First-principles data

SevenNet-l3i5 (machine-learned potential) predicts that Hf5SiN8 (#166) has an elastic constant C44 of 53.64 GPa, a highest zone-centre vibration of the computed cell of 742.0 cm⁻¹, a Poisson's ratio (Hill average) of 0.353, a longitudinal speed of sound in a polycrystal of 5.461 km/s, a transverse speed of sound in a polycrystal of 2.605 km/s and an elastic Debye temperature of 376.4 K. SevenNet-0 (machine-learned potential) predicts that ordered Hf0.5Zr0.5GeO4 (#82) has an elastic constant C44 of 66.28 GPa, a highest zone-centre vibration of the computed cell of 724.9 cm⁻¹, a Poisson's ratio (Hill average) of 0.331, a longitudinal speed of sound in a polycrystal of 6.689 km/s, a transverse speed of sound in a polycrystal of 3.365 km/s and an elastic Debye temperature of 510.1 K. PET-OMat-S (machine-learned potential) predicts that Hf2CrCN2 (#156) has an elastic constant C44 of 140.1 GPa, a Poisson's ratio (Hill average) of 0.243, a longitudinal speed of sound in a polycrystal of 6.020 km/s, a transverse speed of sound in a polycrystal of 3.507 km/s and an elastic Debye temperature of 521.3 K. PET-MAD-S 1.6 (machine-learned potential) gives InBGaAl2P5 (#160) an elastic constant C44 of 43.84 GPa, a highest zone-centre vibration of the computed cell of 705.5 cm⁻¹ and an energy of mixing from In2GaAl2P5 and B2GaAl2P5 in the R3m structure of 58.73 meV/atom. MACE-MPA-0 (machine-learned potential) gives Co2ThAs2 (#129) an elastic constant C44 of 73.63 GPa, a Poisson's ratio (Hill average) of 0.322, a longitudinal speed of sound in a polycrystal of 4.795 km/s, a transverse speed of sound in a polycrystal of 2.459 km/s and an elastic Debye temperature of 322.8 K. MACE-MPA-0 (machine-learned potential) predicts that PbSn2O4 (#135) has an elastic constant C44 of 18.27 GPa, a highest zone-centre vibration of the computed cell of 443.5 cm⁻¹, an energy of mixing from Pb3O4 and Sn3O4 in the P42/mbc structure of 188.5 meV/atom and a Poisson's ratio (Hill average) of 0.354. PET-OMat-S (machine-learned potential) predicts that ordered Mg0.125Zn0.875S0.75Se0.25 (#156) has an elastic constant C44 of 24.51 GPa and a Poisson's ratio (Hill average) of 0.298. EAM (force field) gives NiPtCu6 (#187) an elastic constant C44 of 42.47 GPa, a highest zone-centre vibration of the computed cell of 281.5 cm⁻¹, a Poisson's ratio (Hill average) of 0.324, a longitudinal speed of sound in a polycrystal of 4.402 km/s, a transverse speed of sound in a polycrystal of 2.244 km/s and an elastic Debye temperature of 330.2 K. EAM (force field) gives Co3Ni2Cu (P-3m1) an elastic constant C44 of 59.99 GPa and a Poisson's ratio (Hill average) of 0.315. PET-OMAD-S (machine-learned potential) predicts that ordered Sn0.5Ge0.5S0.5Te0.5 (#160) has an elastic constant C44 of 35.47 GPa, a Poisson's ratio (Hill average) of 0.255, a longitudinal speed of sound in a polycrystal of 3.527 km/s, a transverse speed of sound in a polycrystal of 2.022 km/s and an elastic Debye temperature of 228.3 K. DFT-PBEsol gives beta-tin nitride (#176) an elastic constant C44 of 33.37 GPa, a Poisson's ratio (Hill average) of 0.371, a Vickers hardness (empirical estimate) of 4.849 GPa, a longitudinal speed of sound in a polycrystal of 5.148 km/s, a transverse speed of sound in a polycrystal of 2.333 km/s and an elastic Debye temperature of 307.2 K. Experimentally, Sn3N4 (Fd-3m) has a Vickers hardness of 11 GPa (load 1 N). PET-MAD-S 1.6+D3(BJ) (machine-learned potential) gives Ti2Si3C5 (R3m) an elastic constant C44 of 72.38 GPa and a Poisson's ratio (Hill average) of 0.259. PET-OMat-S (machine-learned potential) predicts that Co3Ni2Si10 (R-3m) has an elastic constant C44 of 53.17 GPa and a Poisson's ratio (Hill average) of 0.337. SevenNet-0 (machine-learned potential) gives InTi2N3 (#164) an elastic constant C44 of 108.1 GPa. MEAM (force field) gives Co2Fe3Mn3 (#115) an elastic constant C44 of 111.3 GPa and a Poisson's ratio (Hill average) of 0.338. WC gives silver aluminum telluride (AgAlTe2) (#122) an elastic constant C44 of 20.34 GPa, a Poisson's ratio (Hill average) of 0.367, a longitudinal speed of sound in a polycrystal of 3.699 km/s, a transverse speed of sound in a polycrystal of 1.698 km/s and an elastic Debye temperature of 183.2 K. PET-OMat-S (machine-learned potential) predicts that Pd2Cu3 (R-3m) has an elastic constant C44 of 49.07 GPa. DFT-PBE predicts that ferroelectric lithium niobate (#161) has an elastic constant C44 of 45.73 GPa, a Poisson's ratio (Hill average) of 0.273, a longitudinal speed of sound in a polycrystal of 6.261 km/s, a transverse speed of sound in a polycrystal of 3.500 km/s and an elastic Debye temperature of 523.2 K. Measurements on it find a C44 of 60 GPa (trigonal, 298 K), a Poisson's ratio of 0.261 (trigonal, single crystal, 298 K, Hill average of single-crystal constants, adiabatic, ultrasonic pulse), a longitudinal speed of sound of 6.6 km/s (single crystal), a transverse speed of sound of 3.57 km/s and a Debye temperature of 560 K (hexagonal, single crystal). DFT-PBE gives Rb2FCl (#127) an elastic constant C44 of 3.25 GPa and a highest zone-centre vibration of the computed cell of 219.6 cm⁻¹. PET-OMAD-S (machine-learned potential) predicts that Zn2BVAs4 (#82) (remark: doubtful: the cell is unstable against strain in DFT) has an elastic constant C44 of 15.50 GPa. PBE+D3(BJ) gives BiSbSeTe2 (#160) an elastic constant C44 of 31.34 GPa and a Poisson's ratio (Hill average) of 0.239. PET-OMat-S (machine-learned potential) gives Y3C2Br (#164) an elastic constant C44 of 34.93 GPa, a Poisson's ratio (Hill average) of 0.239, a longitudinal speed of sound in a polycrystal of 5.194 km/s, a transverse speed of sound in a polycrystal of 3.042 km/s and an elastic Debye temperature of 371.3 K. MACE-MPA-0 (machine-learned potential) predicts that Pb2Mo (#181) has an elastic constant C44 of 36.14 GPa, a Poisson's ratio (Hill average) of 0.310, a longitudinal speed of sound in a polycrystal of 2.998 km/s, a transverse speed of sound in a polycrystal of 1.572 km/s and an elastic Debye temperature of 185.3 K. DFT-PBE gives Si3Ge2Sn (#156) an elastic constant C44 of 40.84 GPa. PET-MAD-S 1.6 (machine-learned potential) gives VTaN2 (#174) an elastic constant C44 of 189.3 GPa and a Poisson's ratio (Hill average) of 0.241. EAM (force field) predicts that Ag3Al4 (R3m) (remark: doubtful: it relaxed to a cell whose proportions differ from the given one's by over 8%) has an elastic constant C44 of 26.26 GPa. rigid-ion Morse (force field) predicts that AlZnScO4 (#160) has an elastic constant C44 of 77.99 GPa. DFT-PBEsol gives Mg6TeSeO12 (#148) an elastic constant C44 of 79.56 GPa, a highest zone-centre vibration of the computed cell of 778.1 cm⁻¹, an energy of mixing from Mg3TeO6 and Mg3SeO6 in the R-3 structure of 8.923 meV/atom, a Poisson's ratio (Hill average) of 0.266, a longitudinal speed of sound in a polycrystal of 7.458 km/s and a transverse speed of sound in a polycrystal of 4.213 km/s. MACE-MPA-0 (machine-learned potential) gives Ni3PtFe2 (#123) an elastic constant C44 of 110.2 GPa, a Poisson's ratio (Hill average) of 0.322, a longitudinal speed of sound in a polycrystal of 5.236 km/s, a transverse speed of sound in a polycrystal of 2.685 km/s and an elastic Debye temperature of 388.4 K. MACE-MPA-0 (machine-learned potential) predicts that NbTiO4 (#113) has an elastic constant C44 of 71.98 GPa. PET-MAD-S 1.6 (machine-learned potential) predicts that In3PSb2 (P3m1) has an elastic constant C44 of 19.60 GPa. MACE-MPA-0 (machine-learned potential) gives ordered Cd0.5Zn0.5GeO3 (#146) an elastic constant C44 of 23.52 GPa, a highest zone-centre vibration of the computed cell of 647.5 cm⁻¹, a Poisson's ratio (Hill average) of 0.259, a longitudinal speed of sound in a polycrystal of 4.728 km/s, a transverse speed of sound in a polycrystal of 2.696 km/s and an elastic Debye temperature of 392.5 K.